First-principles data

Formula; Space group; Case; Theory; Remark; Result; experimental value
In₂CaO₄; Fd3̄m; using the CaY₂O₄ cell parameters; DD-r²SCANH+SOC; -; theoretical direct gap E_g,dir 4.069 eV; unstrained In2CaO4 (orthorhombic, Pnma): band gap = 3.88 eV (powder, diffuse reflectance)
ZnSe; -; pressurized to 2 GPa; optB88-vdW; -; theoretical direct gap E_g,dir 1.184 eV; ZnSe (cubic, F-43m) at ambient pressure: band gap = 2.8 eV
MgB2GeN4; I-42m; at 16 GPa; GLLB-SC; -; theoretical direct gap E_g,dir 5.587 eV; -
Ga2AlP3; P63mc; -; B3PW91; -; theoretical direct gap E_g,dir 2.883 eV; -
Ge₃Ga₃Sb₃SeS₂; P31m; under uniaxial strain of -2% in the [112̄0] direction; HISS; -; theoretical direct gap E_g,dir 0.918 eV; -
Sc₂S₂Se; Immm; -; DFT-LDA; -; theoretical direct gap E_g,dir 1.406 eV; -
Rb2PdF6; P-3m1; -; DD-r²SCANH; -; theoretical direct gap E_g,dir 7.456 eV; -
TaGa₂AsO₈; Cmmm; -2.4% (010) biaxial strain; EV93; -; theoretical direct gap E_g,dir 2.039 eV; -
PtSe₂Cl₆; P1̄; -; HSE06+D3(BJ); -; theoretical direct gap E_g,dir 2.988 eV; -
NaGeSb; P6₃mc; +2% equibiaxial strain in (0001), other strain components zero; HSEsol+SOC; -; "theoretical direct gap E_g,dir 0.554 eV; total energy per atom referenced to zero strain 6.533 meV/atom; average in-plane normal stress (+ tensile, − compressive) 1.830 GPa"; -
Al₂In₃Sc₃N₈; P2/m; -; r2SCAN meta-GGA; -; theoretical direct gap E_g,dir 2.656 eV; -
Be2PbZnTe4; P3m1; on the lattice of Be2HgZnTe4; r2SCAN meta-GGA; -; theoretical direct gap E_g,dir 1.302 eV; -
RuZrBr₆; P31m; using the ZrRuI₆ cell parameters; HSE06 hybrid DFT; -; theoretical direct gap E_g,dir 2.894 eV; -
MgS; Pmmn; using the MgSe cell parameters; HSE06 hybrid DFT; -; theoretical direct gap E_g,dir 3.902 eV; -
ZrTi₂Sr₃O₉; P3̄m1; -1.2% (0001) biaxial strain; HSE03; -; theoretical direct gap E_g,dir 3.701 eV; -
PdRb₂F₃Br; Amm2; -; HSE06 hybrid DFT; -; theoretical direct gap E_g,dir 3.071 eV; -
alpha-quartz GeO2; P3121; +1.5% biaxial strain in the (0001) plane; HSE06 hybrid DFT; -; "theoretical direct gap E_g,dir 5.548 eV; total energy per atom referenced to zero strain 1.342 meV/atom; average in-plane normal stress (+ tensile, − compressive) 1.028 GPa"; unstrained GeO2 (hexagonal, quartz type, P3121): band gap = 6.6 eV
solid hydrogen peroxide (HO); P4₁2₁2; pressurized to 6 GPa; DD-RSH-CAM; -; theoretical direct gap E_g,dir 10.95 eV; -
AlB₃P₂As₂; Cmm2; -; HSE06 hybrid DFT; -; "theoretical direct gap E_g,dir 1.192 eV; reciprocal of the direction-averaged inverse hole effective mass 0.264 m0; polycrystalline shear modulus in the Voigt-Reuss-Hill approximation 100.6 GPa; VRH Young's modulus 239.4 GPa; VRH Poisson's ratio 0.191; Vickers hardness H_V from an empirical formula 15.19 GPa"; -
InGa2AlP4; P-42m; -; DD-r²SCANH; -; theoretical direct gap E_g,dir 2.270 eV; -
LiO; P42/mnm; -0.8% uniaxial strain along [100]; HSE06 hybrid DFT; -; "theoretical direct gap E_g,dir 5.950 eV; total energy per atom referenced to zero strain 0.024 meV/atom; uniaxial tensile stress (negative in compression) -0.091 GPa"; unstrained LiO (P63/mmc): optical gap = 3.0 eV (powder, 295 K, UV/Vis diffuse reflectance)
Mg₂STe; R3m; +4.5% equibiaxial strain in (0001), other strain components zero; r2SCAN meta-GGA; -; theoretical direct gap E_g,dir 2.064 eV; -
Ca₃N₂; P3̄m1; -; SOGGA; -; theoretical direct gap E_g,dir 2.048 eV; Ca3N2 (α, anti-bixbyite, Ia-3): band gap = 1.55 eV
SnRaF₆; R3̄; pressurized to 12 GPa; TASK; -; theoretical direct gap E_g,dir 8.009 eV; -
SnSiGe₂; Pmm2; under uniaxial strain of -0.8% in the [100] direction; HSE06 hybrid DFT; doubtful: the gap is so narrow that the bands may be crossed or inverted; theoretical direct gap E_g,dir 0.494 eV; -
α-CO; -; pressurized to 1 GPa; HSE06+D3; -; theoretical direct gap E_g,dir 7.721 eV; -
InGaAlN3; P3m1; +1% uniaxial strain along [0001]; TASK; -; theoretical direct gap E_g,dir 1.655 eV; -
TiHfO₄; P2/c; using the HfZrO₄ cell parameters; HLE16; -; theoretical direct gap E_g,dir 2.426 eV; -
InTl₄Br₃I₂; C2/m; -; DD-RSH-CAM+SOC; -; theoretical direct gap E_g,dir 2.639 eV; -
KH2I; P21/m; -; DD-r²SCANH; -; theoretical direct gap E_g,dir 7.445 eV; -
BiCaO₂Cl; P2₁/m; -; TASK; -; theoretical direct gap E_g,dir 5.281 eV; -
AlGaScN₃; I4mm; pressurized to 7.5 GPa; MN12-L; -; theoretical direct gap E_g,dir 1.552 eV; -